Simulation summary

| compound | case | experiment | functional | volume per atom [Å^3/atom] |
|---|---|---|---|---|
| A15 Cr3Ir | biaxial ε∥ = +1.5%, (001) plane | unstrained Cr3Ir (Pm-3n): volume 12.71 Å³/atom (diffraction) | mBEEF | 12.0 |